Calculated properties

In experiments on PtRb2C2 (P-3m1), the volume is 26.08 Å³/atom (diffraction). We ran PET-OMat-S (machine-learned potential) on PtRb$_{2}$C$_{2}$ (space group P$\bar{3}$m1) and found that its volume per atom is 27.1 Å^3/atom.
We ran PET-MAD-S 1.6+D3(BJ) (machine-learned potential) on Ga$_{5}$InSbAs$_{5}$ (space group P3m1) ((0001) plane strained biaxially by -1%) and found that its E$_{strained}$ − E$_{unstrained}$ is 2.077 meV atom⁻¹ and its mean in-plane normal stress in the tension-positive convention is -1.391 GPa.
When TiF$_{2}$Br$_{2}$ (space group Cmmm) is calculated with PBE+D3(BJ), the longest Ti bond length in the first coordination shell is 1.955 Å.
When CdZnSe2 (space group P3m1) is calculated with PBEsol, the volume per atom is 25.2 Å^3/atom.
We ran GFN1-xTB (tight binding) on MoTiS$_{2}$Se$_{2}$ (space group P3m1) (remark: doubtful: it relaxed to a cell whose proportions differ from the given one's by over 8%) and found that its volume per atom is 18.6 Å^3/atom.
When Ga$_{5}$BAs$_{6}$ (space group P3m1) ((10$\bar{1}$0) plane strained biaxially by -3%) is calculated with GFN1-xTB (tight binding), the volume per atom is 21.5 Å^3/atom.
We ran PBE on MoTiHf$_{2}$N$_{4}$ (space group P4mm) (P = 3 GPa) and found that its calculated band gap is 0.00 eV.
When ordered MoSe$_{1.5}$Te$_{0.5}$ (space group P$\bar{3}$m1) (ordered P$\bar{3}$m1 structure with 6% unlike-atom pairs) is calculated with PBE+D3(BJ), the energy relative to the P3m1 ordering with 6% unlike pairs is 1.546 meV atom⁻¹.
We ran PBE on rock-salt MgSe and found that its volume per atom is 20.9 Å^3/atom.
We ran optB88-vdW on ordered TlCl$_{0.5}$I$_{0.5}$ (space group Amm2) ((001) plane strained biaxially by -0.8%) and found that its E$_{strained}$ − E$_{unstrained}$ is 0.735 meV atom⁻¹ and its mean in-plane normal stress in the tension-positive convention is -0.414 GPa.
In the lab, unstrained ZnS (phase not stated) shows an electron mass of 0.28 m_e (300 K). When 4H-ZnS (+1.6% biaxial strain in (10$\bar{1}$0), no Poisson relaxation) is calculated with LDA, the electron effective mass is 0.17 mₑ.
When Ge5SiN8 (space group R-3m) (+3% biaxial strain in the (0001) plane, other dimensions held) is calculated with PBE, the average nearest-neighbour interatomic distance is 1.960 Å, the shortest center-to-vertex distance in the N coordination polyhedron is 1.899 Å and the longest N bond length in the first coordination shell is 2.038 Å.